Calculated properties

Task: estimate the hybrid DFT (HSE06) result for CuGaAl [P4/nmm] (remark: doubtful: it includes the strain energy of another functional's geometry).
Answer: formation energy per atom -0.12 eV atom⁻¹

Task: estimate the hybrid DFT (HSE06) result for Sn3Hg2PbS6 [P-31m].
Answer: bulk modulus 38 GPa

Task: estimate the DFT-PBEsol result for ordered Cs0.5Rb0.5CdP [#99] (+1.6% (001) biaxial strain).
Answer: energy difference ΔE with respect to the unstrained lattice 2.689 meV/atom and average in-plane stress (tensile positive) 0.953 GPa

Task: estimate the hybrid DFT (HSE06) result for ScS2 [#12].
Answer: calculated min. direct gap 2.667 eV

Task: estimate the PBEsol on HSE06 bands + SOC result for Zn2MgS3 [#156].
Answer: mean mobility of electrons over crystal directions at 300 K 347.0 cm²/(V s), electron mobility perpendicular to the c axis at 300 K 354.9 cm²/(V s), electron mobility (∥ c, 300 K) 331.2 cm²/(V s), electron mobility at 300 K averaged over directions in the strained plane 354.9 cm²/(V s), electron mobility perpendicular to the strained plane at 300 K 331.2 cm²/(V s) and one-third of the trace of the hole mobility tensor at 300 K 21.70 cm²/(V s)

Q: What does WC give for ordered NbW0.5Mo0.5 [#99]?
A: The N(E) within ~0.2 eV of EF is 0.600 states/eV per atom and the average band velocity magnitude at EF is 7.280 10⁵ m/s.

Q: What does hybrid DFT (HSE06) give for La2O2Se (lanthanum oxyselenide) [#139] (+1% (001) biaxial strain)?
A: The calculated min. direct gap is 3.595 eV.

Task: estimate the evGW0@r2SCAN result for Pb2Hg4Se3S3 [P1] (+2% biaxial strain in the (001) plane).
Answer: calculated band-gap energy 2.14 eV

Q: What does r2SCAN+rVV10 give for Ni6TiSi4 [#187]?
A: The formation energy per atom is -0.60 eV atom⁻¹.

Q: What does DFT (r2SCAN) give for BaZnO2 (barium zincate) [#166] (under 2 GPa)?
A: The V/N is 21.4 Å3/atom.
Measurements on BaZnO2 (P3121) at ambient pressure find a volume of 16.84 Å³/atom (diffraction).

Q: What does PET-MAD-S 1.6 (machine-learned potential) give for GaAl2Sc3N6 [#156]?
A: The lowest q = 0 optical phonon frequency ν_opt (minus sign if imaginary) is 78.22 cm-1, the mean κ_lat (T = 300 K) is 40.12 W/mK, the 300 K lattice thermal conductivity (LTC) transverse to the c axis is 49.14 W/mK, the lattice contribution to the c-axis thermal conductivity at 300 K is 22.07 W/mK and the average lattice thermal conductivity of the isotopically pure crystal at 300 K is 40.50 W/mK.

Q: What does MACE-MPA-0 (machine-learned potential) give for Ta3TiC2 [P-3m1]?
A: The elastic stiffness c44 is 73.60 GPa, the maximum zone-centre vibrational frequency of the computational cell is 621.1 cm-1, the mixing enthalpy with respect to P-3m1 Ti2C and P-3m1 Ta2C is -13.19 meV/atom, the isotropic Poisson ratio (VRH) is 0.312, the aggregate compressional wave velocity VP is 5.500 km/s and the polycrystalline transverse sound velocity is 2.874 km/s.